## orthorhombic barium chromium oxide (BaCrO4) (Pnma)
RPBE results
volume: 17.1 Å³ per atom
measured: volume 15.38 Å³/atom (diffraction)

## monoclinic Bi3FeMo2O12
LDA results
volume: 13.1 Å³ per atom

## spinel CdFe2O4 (Fd-3m)
HSE06+D3 results
volume: 11.6 Å³ per atom

## cubanite (CuFe2S3) (Pnma)
optB88-vdW results
volume: 18.0 Å³ per atom
measured: volume 18.58 Å³/atom (diffraction)

## α-ZrSi (Pnma)
RPBE results
volume: 18.1 Å³ per atom
measured: volume 17.41 Å³/atom (diffraction)

## Sr2Co2O5 (Ima2)
vdW-DF2 results
volume: 14.0 Å³ per atom
measured: volume 13.36 Å³/atom (diffraction)

## hexagonal lutetium germanide (Lu5Ge3) (P6_3/mcm)
r²SCAN0 results
volume: 23.0 Å³ per atom

## cubic Laves phase ZrZn2
rVV10 results
volume: 17.1 Å³ per atom
measured: volume 16.86 Å³/atom (diffraction)

## kagome metal CsTi3Bi5
revPBE+D3 results
volume: 28.5 Å³ per atom

## MnAl2O4 spinel
PBE+U results
volume: 10.2 Å³ per atom

## Cs2CdGe3Se8 (P212121)
BLYP results
remark: it relaxed far from the starting structure
volume: 40.0 Å³ per atom
measured: volume 31.10 Å³/atom (293 K, diffraction)

## CaC2 (I4/mmm)
AM05 results
volume: 15.6 Å³ per atom
measured: CaC2 (P-1): volume 16.32 Å³/atom (diffraction)